Calculated properties

Crystal, Space group, Case, observed, Method, Remark, Result
K2LaSbTe3S, Pm, -, -, DFT (r2SCAN), doubtful, m_e* 0.33 m0
Ag2Pd5Te, I4mm, -, -, mBEEF, -, mean density of states in a window of roughly ±0.2 eV centred on E_F 0.435 states/eV per atom
MnFe2MgN, P4/mmm, "+2% biaxial strain in the (001) plane, other dimensions held", -, DFT (r2SCAN), doubtful: it relaxed to a cell whose proportions differ from the given one's by over 8%, mean density of states in a window of roughly ±0.2 eV centred on E_F 0.509 states/eV per atom; spin polarization P close to the Fermi level -77.01 %; maximum local spin moment 3.301 Bohr magnetons; local orbital moment on the most magnetic species 0.039 Bohr magnetons; strain energy 12.02 meV per atom; mean biaxial stress (tension positive) 7.353 GPa
AlGa2Co6, C2/m, -, -, HSEsol, -, total magnetic moment per atom 1.14 Bohr magnetons per atom
Rh4RuSi5, Cmmm, -, -, MVS, -, mean density of states in a window of roughly ±0.2 eV centred on E_F 0.589 states/eV per atom
W3VS6Se2, P3m1, -, -, HSEsol, -, maximum local spin moment 1.222 Bohr magnetons
TiVRh, P2/c, at 10 GPa, -, optB88-vdW, -, mean density of states in a window of roughly ±0.4 eV centred on E_F 0.993 states/eV per atom
C6H14O5, C2, P = 4.5 GPa, "C6H14O5 (C2): a = 10.675, b = 7.35, c = 5.197 Å (on the paper's own axes)", r2SCAN+D3(BJ), -, length of lattice vector a 10.32 Å; lattice parameter b 7.014 Å; lattice parameter c 4.698 Å; mass density 1.710 g/cm3; mean NN distance 1.049 Å; minimum first-shell coordination distance d_min of H 0.992 Å
In4Ni4Ru3FeMn4, P-43m, -, -, MACE-MPA-0 (machine-learned potential), without LO-TO splitting, maximum zone-center phonon frequency (no LO-TO splitting) 234 cm^-1
Cu3CaTe4, P-43m, -, -, DFT-LDA, -, mean density of states in a window of roughly ±0.2 eV centred on E_F 0.723 states/eV per atom
3R-InCuO2, -, sheared by +3% between the [1-100] and [11-20] axes, -, DFT (PBEsol), -, strain energy 1.921 meV per atom; shear stress τ 1.504 GPa
Lu4ScTl5, P4/mmm, -, -, LDA (VWN), -, mean density of states in a window of roughly ±0.2 eV centred on E_F 0.865 states/eV per atom
Sn4Ge10SiC, P1, (001) plane strained biaxially by -2.25%, -, DFT (PBEsol), -, mean atomic volume 23.0 Å³ per atom
Co4FeZr, F-43m, -, -, PBEsol+DMFT, -, largest local d moment surviving at long times in the paramagnet 2.564 Bohr magnetons; largest unscreened (instantaneous) d-shell local moment 2.769 Bohr magnetons
Pd7Cu, Fm-3m, -, -, PBEsol+SOC, -, mean density of states in a window of roughly ±0.2 eV centred on E_F 1.603 states/eV per atom
SnPb2S2Te, I4/mmm, -, -, DFT (r2SCAN), -, length of lattice vector a 4.328 Å; lattice parameter c 18.29 Å; mass density 7.026 g/cm3; mean NN distance 2.991 Å
LuHfNi2Ga4, Amm2, -, -, DFT (r2SCAN), -, E_f -0.64 eV atom⁻¹
AgEuTeF, P4/nmm, -, -, hybrid DFT (HSE06), -, mean atomic volume 22.8 Å³ per atom
InNaSbH, P63mc, -, -, DFT (r2SCAN), -, mean atomic volume 24.8 Å³ per atom
Mn2FeCo, Amm2, +1% biaxial strain in the (001) plane, -, DFT (PBEsol), -, mean density of states in a window of roughly ±0.2 eV centred on E_F 1.324 states/eV per atom; strain energy 3.602 meV per atom; mean biaxial stress (tension positive) 5.664 GPa
CS2, R-3c, -, -, rev-vdW-DF2, -, hole effective mass m_h* harmonically averaged over directions 1.930 m0
HfCdMgO4, Imma, -, -, GW (G₀W₀@r2SCAN), -, calculated E_g^dir 4.483 eV
C18H4I4N4S4, P-1, P = 2 GPa, -, HSE06+D3, doubtful, m_e* 1.23 m0
ScHgCsF6, P312, constrained to the CsHgGaF6 lattice, -, OFR2, -, m_e* 0.84 m0
CrAuTe2, Cm, constrained to the AgCrTe2 lattice, -, DFT (PBEsol), -, mean density of states in a window of roughly ±0.4 eV centred on E_F 0.362 states/eV per atom; maximum local spin moment 2.740 Bohr magnetons
ordered Sn0.75Ge0.25Te, Fmmm, -, -, PET-OMat-S (machine-learned potential), -, mean atomic volume 31.5 Å³ per atom
Ni4Co3W, I4/mmm, -, -, OFR2, -, mean density of states in a window of roughly ±0.2 eV centred on E_F 1.012 states/eV per atom; spin polarization P close to the Fermi level -35.10 %; maximum local spin moment 1.775 Bohr magnetons
AlAu3Pd3Ni, C2, -, -, EAM (force field), doubtful: it relaxed to a cell whose proportions differ from the given one's by over 8%, configurational energy (C2/c ordering taken as zero) -3.431 meV per atom
Al4Ga2P5As, P3m1, (0001) plane strained biaxially by -3%, -, hybrid DFT (HSE06), -, calculated E_g^dir 2.924 eV; median ħω of optical transitions 5.810 eV; strain energy 25.00 meV per atom; mean biaxial stress (tension positive) -6.442 GPa
Sn2Ir, Fm-3m, -, -, PET-MAD-S 1.6 (machine-learned potential), -, E_f -0.29 eV atom⁻¹
BiSeO, I4/mmm, -, -, DFT (PBEsol), -, E_f -0.81 eV atom⁻¹
Pt3RuZr2Si4, P-4m2, P = 10 GPa, -, DFT (r2SCAN), -, length of lattice vector a 3.855 Å; lattice parameter c 10.29 Å; mass density 10.65 g/cm3; mean NN distance 2.460 Å; minimum first-shell coordination distance d_min of Zr 2.876 Å; longest Zr bond length in the first coordination shell 3.066 Å